Calculated properties

SrMnOTe (Cmcm); PBEsol; density ρ 5.311 g/cm3; mean nearest-neighbor separation 2.289 Å; cell length a 4.433 Å; lattice parameter b 19.62 Å; lattice parameter c 4.115 Å; average of the 3 shortest interatomic distances from the Mn site 2.014 Å
ZrZn (Pm-3m); PBEsol; density ρ 7.307 g/cm3; mean nearest-neighbor separation 2.849 Å; cell length a 3.289 Å; average of the 8 shortest interatomic distances from the Zr site 2.849 Å; vs experiment: a = 3.336 Å (diffraction)
YGa2N3 (P-3m1); PBE; density ρ 6.552 g/cm3; mean nearest-neighbor separation 2.226 Å; cell length a 3.218 Å; lattice parameter c 7.642 Å; average of the 6 shortest interatomic distances from the Ga site 2.210 Å
Ag2IBr (P4/nmm); PBE; density ρ 6.458 g/cm3; mean nearest-neighbor separation 2.878 Å; cell length a 4.278 Å; lattice parameter c 11.87 Å; average of the 6 shortest interatomic distances from the I site 3.036 Å
TiRe7 (P2/m); r2SCAN; density ρ 18.90 g/cm3; mean nearest-neighbor separation 2.645 Å; cell length a 2.707 Å; lattice parameter b 8.703 Å; lattice parameter c 5.128 Å; angle β between the conventional lattice vectors a and c 100.7 °
B20 RuGe, -0.75% biaxial strain in the (001) plane; PBEsol; density ρ 10.31 g/cm3; mean nearest-neighbor separation 2.444 Å; minimum first-shell distance around Ge 2.444 Å; maximum first-shell Ge–neighbour separation r_max 3.009 Å; strain perpendicular to the (001) plane 0.893 %
NbPtS4 (C2/m); PBE+D3(BJ); density ρ 6.122 g/cm3; mean nearest-neighbor separation 2.425 Å; cell length a 12.39 Å; lattice parameter b 3.479 Å; lattice parameter c 5.959 Å; angle β between the conventional lattice vectors a and c 118.5 °
YCrGe3 (P63/mmc); PBEsol; density ρ 6.838 g/cm3; mean nearest-neighbor separation 2.555 Å; cell length a 6.005 Å; lattice parameter c 5.580 Å; average of the 12 shortest interatomic distances from the Y site 3.083 Å
Sn3C5 (P-43m); PBEsol; density ρ 6.753 g/cm3; mean nearest-neighbor separation 1.844 Å; cell length a 4.677 Å; average of the 4 shortest interatomic distances from the C site 1.967 Å
zinc blende manganese arsenide; PBEsol; density ρ 5.163 g/cm3; mean nearest-neighbor separation 2.385 Å; cell length a 5.507 Å; minimum distance from Mn to any other atom 2.385 Å; vs experiment: MnAs (hexagonal, P63/mmc): density 6.2 g/cm³ (X-ray diffraction)
Ba6In2NF (Fm-3m), -1.2% uniaxial strain along [001]; PBEsol; density ρ 5.445 g/cm3; mean nearest-neighbor separation 2.915 Å; minimum first-shell distance around Ba 2.646 Å; maximum first-shell Ba–neighbour separation r_max 2.853 Å; average transverse strain 0.397 %
Ba2BiTaO6 (C2/m); PBEsol; density ρ 8.061 g/cm3; mean nearest-neighbor separation 2.169 Å; cell length a 10.43 Å; lattice parameter b 6.026 Å; lattice parameter c 6.103 Å; angle β between the conventional lattice vectors a and c 125.2 °